## wurtzite AlSb (P63mc), -2.25% biaxial strain in the (10-10) plane, other dimensions held
GGA-PBEsol results
remark: without LO-TO splitting
highest optical phonon frequency at Γ: 339 cm⁻¹
observed: unstrained AlSb (F-43m): highest zone-centre phonon 319 cm⁻¹ (infrared reststrahlen reflectivity)

## nitratine (NaNO3) (R-3c, #167), at p = 6 GPa
GGA-PBEsol results
volume: 10.7 Å³/atom
observed: NaNO3 (R-3c) at ambient pressure: volume 12.69 Å³/atom (diffraction)

## RbAu5 (P6/mmm)
LDA results
density of states at the Fermi energy: 0.226 states/eV per atom

## zinc-blende AlAs (F-43m), -0.8% biaxial strain in the (110) plane
GW (G0W0@PBEsol) results
computed direct band gap: 2.972 eV
observed: unstrained AlAs (cubic, F-43m): smallest direct gap 2.95 eV

## hexagonal BaCu (P6_3/mmc, #194), biaxially strained by +1.2% in the (11-20) plane
PET-MAD-S 1.6 (machine-learned potential) results
volume: 35.4 Å³/atom

## hexagonal Sn (P6_3/mmc, #194)
GGA-PBE results
wavenumber of the lowest-lying optical phonon at the Brillouin zone centre (negative if imaginary): 25.58 cm⁻¹

## orthorhombic Ni3Fe (Pmmn, #59), biaxially strained by +2% in the (001) plane
EAM (force field) results
volume: 10.8 Å³/atom
observed: unstrained Ni3Fe (Pm-3m): volume 11.14 Å³/atom (diffraction)

## orthorhombic Hf2ZrSiO8 (Cmmm, #65)
PET-OMat-S (machine-learned potential) results
volume: 11.5 Å³/atom